We ran DFT-PBE on CrH2 (Fm-3m, #225) (remark: not the ground state) and found that its elastic Debye temperature θ_D is 814.9 K.
When Ba2ZrTiO6 (Fm-3m, #225) is calculated with DFT-PBEsol, the lowest optical-branch frequency at the BZ center (negative for an imaginary mode) is 119.2 cm⁻¹, the average high-frequency dielectric constant is 5.703, the n_avg (long-wavelength limit, mean over directions) is 2.388 and the refractive index difference n_e − n_o is 0.000.
We ran MACE-MPA-0+D3(BJ) (machine-learned potential) on ScAlO3 (R32, #155) and found that its E_form is -3.43 eV/atom.
When an ultrathin sheet of Ga6TeSe2S3 (uniaxial strain ε_xx = +1.6%, x ∥ shortest lattice vector) is calculated with HSE06@PBE (remark: doubtful), the electron affinity χ is 3.95 eV.
When MgZn3O4 (I-42m, #121) is calculated with DFT-PBEsol (remark: doubtful), the average high-frequency dielectric constant is 4.380 and the n_avg (long-wavelength limit, mean over directions) is 2.093.
When InGaTeSe (P2/m) is calculated with DFT-PBE, the cell volume per atom is 26.5 Å³/atom.
When ZnS (P63mc) is measured, the volume is 19.81 Å³/atom (diffraction). When wurtzite ZnS (P63mc) is calculated with DFT-r2SCAN, the cell volume per atom is 19.6 Å³/atom.
When HgZnPt2F12 (P-1, #2) is calculated with DFT-PBEsol, the lowest optical-branch frequency at the BZ center (negative for an imaginary mode) is 59.86 cm⁻¹.